Computed values

Compound  Space group  Case  Functional  Remark  Calculated band-gap energy [eV]  experimental value
β-InSe  -  -  PBE+D3(BJ)  -  0.37  band gap 1.34 eV (12 K, photoluminescence)
strontium aluminum germanide SrAlGe  P-6m2  (11-20) surface plane, 12.9 Å film  PBEsol+SOC  -  0.00  bulk SrAlGe (P-6m2): band gap 0 eV (a metal, no gap)
ordered Ga0.5Al1.5O3  R3  -  SCAN  -  5.58  Ga0.5Al1.5O3 (alloy, R-3c): band gap 7.88 eV (film, XPS energy-loss onset)
scandium gallium oxide ScGaO3  R3c  (11-20) surface plane, 5.2 Å film  r²SCAN  -  3.50  -
BiSbTe3  Cm  -  r2SCAN+D3(BJ)  -  0.40  -
alpha-Ti2O3  -  -  AM05  -  0.00  band gap 0.1 eV (α, approximate value)
Li3GaAl2O6  C2/m  (100) surface, 8.7 Å film  GGA-PBEsol  -  2.43  -
MgSiO3  Ibam  -  PBE0  -  6.86  MgSiO3 (enstatite, Pbca): band gap 8.8 eV (300 K, normal-incidence specular reflectance)
EuB6  Pm-3m  (110) surface, 14.6 Å film  GGA-PBEsol  -  0.00  -
GaAl3PAs3  Cm  (010) surface, 4.0 Å film  HSE06@PBE  -  2.61  -
BaHfN2  R3m  (11-20) surface, 5.5 Å film  GGA-PBE  -  0.18  bulk BaHfN2 (P4/nmm): band gap 2.17 eV (polycrystal, optical absorption edge)
titanium tantalum niobium carbide TiTaNbC3  Imm2  (010) surface plane, 6.6 Å film  GGA-PBEsol  -  0.00  -
V  Im-3m  (110) surface, 8.4 Å film  GGA-PBE  -  0.00  bulk V (Im-3m): band gap 0 eV (a metal, no gap)
ordered Sn0.25Si0.75 (11-20)  P3m1  8.0 Å film, hydrogen-capped  LAK  -  2.04  -
ordered PbS0.5Se0.5  P4/mmm  -  optB88-vdW  -  0.19  PbS0.5Se0.5 (alloy, Fm-3m): band gap 0.33 eV (300 K)
In2GaSe2S  -  sheet  PBE0@PBE  -  2.90  -
CdI2-type HfS2  -  ultrathin sheet, 3 layers  HSE  -  1.93  bulk HfS2 (P-3m1): band gap 1.9 eV
CuAl7 intermetallic  Cmmm  (010) surface plane, 11.5 Å film  GGA-PBE  -  0.00  -
antifluorite Mg2Pb (111)  -  12.0 Å film  GGA-PBEsol  -  0.00  -
Ni3Ga2Sn2 intermetallic  C2/m  -  GGA-PBE  -  0.00  -
monoclinic NaOH  P21/m  (010) surface, 8.4 Å film  GGA-PBEsol  -  2.74  -
lead tin selenide PbSnSe2  R-3m  (11-20) surface plane, 17.3 Å film  r²SCAN  -  0.78  -
Al2Cu intermetallic  P-3m1  (0001) surface plane, 18.7 Å film  GGA-PBE  -  0.00  bulk Al2Cu (Al2Cu type, I4/mcm): band gap 0 eV (a metal, no gap)
TaWSi4  Cmmm  (100) surface, 6.9 Å film  GGA-PBEsol  -  0.00  -
ordered Sn0.5Si0.5O2 (100)  P-421m  8.9 Å film  HSE06@PBE  -  3.79  -
Mn3Ir intermetallic  P63/mmc  (0001) surface plane, 5.9 Å film  LDA  doubtful  0.00  bulk Mn3Ir (L12 (AuCu3 type), Pm-3m): band gap 0 eV (metallic, no gap)
Ga3As2Sb  Imm2  -  GGA-PBEsol  doubtful: the gap is so narrow that the bands may be crossed or inverted  0.06  -
quartz (SiO2)  P3221  -  HSE06@PBE  -  7.69  band gap 9.0 eV (quartz, approximate)
MnCo intermetallic  P-6m2  (11-20) surface plane, 6.1 Å film  LDA  doubtful  0.00  -
Ge2N2O  Cmc21  -  B3LYP+D3(BJ)  -  4.32  -
MoW3Te8  -  sheet  revPBE  -  0.00  -
ordered MoS1.25Te0.75  Pm  -  HSE06@PBE  -  0.68  -